| formula | space group | system | expt. | functional | average volume per atom [Å³/atom] |
|---|---|---|---|---|---|
| TiPtS3Se | P3m1 | -1.6% biaxial strain in the (0001) plane | - | DFT (LDA) | 18 |
| InGa2N3 | Imm2, no. 44 | - | - | DFT-PBEsol | 13 |
| TiNi2 | Fd-3m, no. 227 | - | - | EAM (force field) | 13 |
| La6Ti3O2 | I4/mmm, no. 139 | - | - | MACE-MPA-0 (machine-learned potential) | 27 |
| CaRuIrAs2 | I-4m2, no. 119 | - | - | rev-vdW-DF2 | 19 |
| BeZnSe2 | P-4m2 | +2% uniaxial strain along [001] | - | SOGGA | 19 |
| MoB4 | P63/mmc | - | - | DFT (r2SCAN) | 8 |
| Al5NP3As | R3m, no. 160 | - | - | DFT-PBEsol | 19 |
| Ti6Al2O | P-3m1, no. 164 | - | - | DFT-PBEsol | 15 |
| La2YO3 | P-3m1, no. 164 | +1.2% equibiaxial strain in (0001) | - | DFT (LDA) | 15 |
| KIO3 | R3c, no. 161 | - | KIO3 (P1): volume = 17.76 Å³/atom (diffraction) | optPBE-vdW | 18 |
| CdSnTe2 | R-3m, no. 166 | - | - | MACE-MPA-0 (machine-learned potential) | 31 |